First-principles data

1. RuIr2NiAl4 (space group R-3m): PET-OMat-S (machine-learned potential) C44 72.44 GPa
2. rhombohedral phosphorus: LDA (remark: doubtful: differences from other cells or methods may come from unequal k-meshes, smearings or other settings) C44 105.2 GPa
3. Rb4WSeO6 (space group P3): PET-OMat-S+D3(BJ) (machine-learned potential) C44 2.90 GPa, highest phonon frequency at q = 0 for the cell used in the calculation 872.4 cm-1, VRH Poisson's ratio 0.386, speed of sound (longitudinal, polycrystalline) 2.719 km/s, speed of sound (shear waves, polycrystal) 1.172 km/s, Debye temperature derived from elastic moduli 137.8 K
4. Zr2GeSi3N8 (space group R3m): PET-MAD-S 1.6 (machine-learned potential) C44 98.24 GPa, highest phonon frequency at q = 0 for the cell used in the calculation 935.9 cm-1, VRH Poisson's ratio 0.314, speed of sound (longitudinal, polycrystalline) 8.196 km/s, speed of sound (shear waves, polycrystal) 4.272 km/s, Debye temperature derived from elastic moduli 652.0 K
5. Ba3Zr2Nb2O12 (space group R-3m): SevenNet-l3i5 (machine-learned potential) C44 105.6 GPa, highest phonon frequency at q = 0 for the cell used in the calculation 805.7 cm-1, VRH Poisson's ratio 0.261, speed of sound (longitudinal, polycrystalline) 7.063 km/s, speed of sound (shear waves, polycrystal) 4.017 km/s, Debye temperature derived from elastic moduli 537.6 K
6. divanadium nitride (V2N) (space group I4_1/amd): PET-MAD-S 1.6 (machine-learned potential) C44 104.0 GPa
7. Ba2Pt3O8 (space group R-3m): SevenNet-0 (machine-learned potential) C44 14.85 GPa, highest phonon frequency at q = 0 for the cell used in the calculation 560.5 cm-1, VRH Poisson's ratio 0.400, speed of sound (longitudinal, polycrystalline) 3.888 km/s, speed of sound (shear waves, polycrystal) 1.588 km/s, Debye temperature derived from elastic moduli 212.2 K
8. RuNiSi4 (space group P4/mmm): PET-OMat-S (machine-learned potential) C44 57.67 GPa, VRH Poisson's ratio 0.364, speed of sound (longitudinal, polycrystalline) 6.355 km/s, speed of sound (shear waves, polycrystal) 2.934 km/s, Debye temperature derived from elastic moduli 405.6 K
9. ordered In0.5Ga0.5Bi (space group P4_2/nmc): SevenNet-l3i5 (machine-learned potential) C44 2.46 GPa, VRH Poisson's ratio 0.446, speed of sound (longitudinal, polycrystalline) 1.964 km/s, speed of sound (shear waves, polycrystal) 0.616 km/s, Debye temperature derived from elastic moduli 67.02 K
10. ScTaPd2Sn2 (space group R3m): MACE-MPA-0 (machine-learned potential) C44 36.30 GPa, VRH Poisson's ratio 0.352, speed of sound (longitudinal, polycrystalline) 4.379 km/s, speed of sound (shear waves, polycrystal) 2.091 km/s, Debye temperature derived from elastic moduli 254.7 K
11. InAlO3 (space group R3c): PBE C44 84.01 GPa, highest phonon frequency at q = 0 for the cell used in the calculation 656.1 cm-1, VRH Poisson's ratio 0.263, speed of sound (longitudinal, polycrystalline) 7.005 km/s, speed of sound (shear waves, polycrystal) 3.974 km/s, Debye temperature derived from elastic moduli 599.8 K
12. In3P2As (space group I-4m2): PBEsol C44 40.03 GPa, VRH Poisson's ratio 0.293, speed of sound (longitudinal, polycrystalline) 4.516 km/s, speed of sound (shear waves, polycrystal) 2.443 km/s, Debye temperature derived from elastic moduli 273.0 K
13. NiPtSi (space group P-62m): MACE-MPA-0 (machine-learned potential) C44 78.47 GPa, highest phonon frequency at q = 0 for the cell used in the calculation 388.1 cm-1, VRH Poisson's ratio 0.403, speed of sound (longitudinal, polycrystalline) 4.650 km/s, speed of sound (shear waves, polycrystal) 1.873 km/s, Debye temperature derived from elastic moduli 266.6 K
14. W6Mo (space group R-3): EAM (force field) C44 154.4 GPa, VRH Poisson's ratio 0.282, speed of sound (longitudinal, polycrystalline) 5.325 km/s, speed of sound (shear waves, polycrystal) 2.933 km/s, Debye temperature derived from elastic moduli 387.3 K
15. IrPt3Ag4 (space group P-6m2): PET-OMat-S (machine-learned potential) C44 29.16 GPa, highest phonon frequency at q = 0 for the cell used in the calculation 201.9 cm-1, E_mix (ref. IrAg and PtAg, both P-6m2) 20.81 meV atom⁻¹, VRH Poisson's ratio 0.347, speed of sound (longitudinal, polycrystalline) 3.977 km/s, speed of sound (shear waves, polycrystal) 1.924 km/s
16. PVO4 (space group I-4): PBE C44 6.19 GPa, highest spin magnetic moment among all atomic sites 1.446 μ_B [expt.: PVO4 (Cmcm): ordered moment 0.8 μB (for V, 2 K, neutron powder diffraction)]
17. Fe5Co2PtNi2 (space group P4mm): SevenNet-0 (machine-learned potential) C44 74.73 GPa, VRH Poisson's ratio 0.326
18. CoPt2NiSi2 (space group R3m): MACE-MPA-0 (machine-learned potential) C44 65.31 GPa
19. barium zirconate (BaZrO3) (space group I4/mcm): PBEsol C44 53.67 GPa, VRH Poisson's ratio 0.286, speed of sound (longitudinal, polycrystalline) 6.442 km/s, speed of sound (shear waves, polycrystal) 3.527 km/s, Debye temperature derived from elastic moduli 479.2 K [expt.: BaZrO3 (Pm-3m): Poisson's ratio 0.31, Debye temperature 544 K (from elastic constants, ultrasonic pulse echo)]
20. RuIrO4 (space group P-42_1m): MACE-MPA-0 (machine-learned potential) C44 96.07 GPa, VRH Poisson's ratio 0.350
21. ordered Hf0.6Zr0.4N (space group R-3m): PET-OMat-S (machine-learned potential) C44 166.9 GPa, VRH Poisson's ratio 0.266
22. YSc2InN4 (space group I-4m2): PET-MAD-S 1.6 (machine-learned potential) C44 136.0 GPa
23. K5Ba2Sb3 (space group I4/mmm): PET-MAD-S 1.6 (machine-learned potential) C44 8.70 GPa, highest phonon frequency at q = 0 for the cell used in the calculation 133.2 cm-1
24. Na2TaAsO6 (space group R-3): MACE-MPA-0 (machine-learned potential) C44 26.33 GPa